Calculated properties

Calculations on rock-salt cupric oxide with DFT-LDA yield an average volume per atom of 9 Å³ per atom. In experiments on CuO (C2/c), the volume is 10.13 Å³/atom (diffraction).
With DFT (PBE), we obtain for half-Heusler ScPdSb an average volume per atom of 22 Å³ per atom.
Calculations on ordered Hf0.5Zr0.5C in P4/mmm, #123 (-4.5% uniaxial deformation along [100]) with DFT (PBE) yield an average volume per atom of 12 Å³ per atom.
Calculations on ordered WS1.5Se0.5 in P-3m1, #164 with GFN1-xTB (tight binding) yield an average volume per atom of 17 Å³ per atom.
With DFT (PBEsol), we obtain for Zr3Ge3N8 in C2, #5 (-0.5% (100) biaxial strain) an average volume per atom of 13 Å³ per atom.
Calculations on PbFCl-type SrFBr with r2SCAN meta-GGA yield an average volume per atom of 22 Å³ per atom.
Calculations on Mg3VO4 in Pm-3m, #221 with r2SCAN meta-GGA yield an average volume per atom of 10 Å³ per atom.
Calculations on lonsdaleite germanium with SCAN yield an average volume per atom of 23 Å³ per atom. As measured, Ge (Fd-3m) has a volume of 22.63 Å³/atom (298 K, diffraction).
With DFT (PBEsol), we obtain for gallium in Cmce, #64 an average volume per atom of 19 Å³ per atom. In experiments on it, the volume is 19.47 Å³/atom (diffraction).
With DFT (PBEsol), we obtain for ordered In0.5Ga0.25Al0.25N in Pc, #7 (-1.6% (001) biaxial strain) an average volume per atom of 13 Å³ per atom.
With PET-MAD-S 1.6 (machine-learned potential), we obtain for low cristobalite (silica) an average volume per atom of 14 Å³ per atom. As measured, SiO2 (P41212) has a volume of 14.27 Å³/atom (diffraction).
With DFT-LDA, we obtain for monoclinic indium monoselenide in C2/m, #12 an average volume per atom of 25 Å³ per atom.
Calculations on Zn2ScAl3O8 in R-3m (+0.8% biaxial strain in the (0001) plane) with CHGNet 0.3.0 (machine-learned potential) yield an average volume per atom of 10 Å³ per atom.
Calculations on TiTaAl4 in Amm2, #38 (+1% (010) biaxial strain) with PET-OMAD-S (machine-learned potential) yield an average volume per atom of 16 Å³ per atom.
With PET-OMat-S (machine-learned potential), we obtain for EuAg5 in P6/mmm, #191 (+1% (0001) biaxial strain) an average volume per atom of 22 Å³ per atom. Experimentally, unstrained EuAg5 (P6/mmm) has a volume of 21.17 Å³/atom (diffraction).
With DFT (PBEsol), we obtain for Fe2Co4ZnSi in R-3m an average volume per atom of 11 Å³ per atom.
Calculations on sinoite (disilicon dinitride oxide) with PET-OMat-S (machine-learned potential) yield an average volume per atom of 12 Å³ per atom. Experimentally, it has a volume of 11.82 Å³/atom (diffraction).
With DFT (PBEsol), we obtain for MnCoPtNi in Imma, #74 (-2% (001) biaxial strain) an average volume per atom of 12 Å³ per atom.
With DFT (PBEsol), we obtain for ordered ZnSe0.2Te0.8 in Imm2, #44 (+0.75% (001) biaxial strain) an average volume per atom of 27 Å³ per atom.
Calculations on ZrTaN2 in P-3m1 with r2SCAN meta-GGA yield an average volume per atom of 12 Å³ per atom.
Calculations on delafossite CuAlO2 in R-3m with r2SCAN meta-GGA yield an average volume per atom of 10 Å³ per atom. Experimentally, CuAlO2 (R-3m) has a volume of 10.04 Å³/atom (diffraction).
Calculations on Ge3SSeTe in Cm, #8 with PET-OMAD-S (machine-learned potential) yield an average volume per atom of 23 Å³ per atom.
With WC, we obtain for ordered W0.5Mo0.5N in Pmc21, #26 (-0.8% (010) biaxial strain) an average volume per atom of 10 Å³ per atom.
With DFT (PBE), we obtain for alpha-sodium disulfide in P-62m, #189 an average volume per atom of 23 Å³ per atom. Measurements on NaS (R-3m) find a volume of 26.23 Å³/atom (diffraction).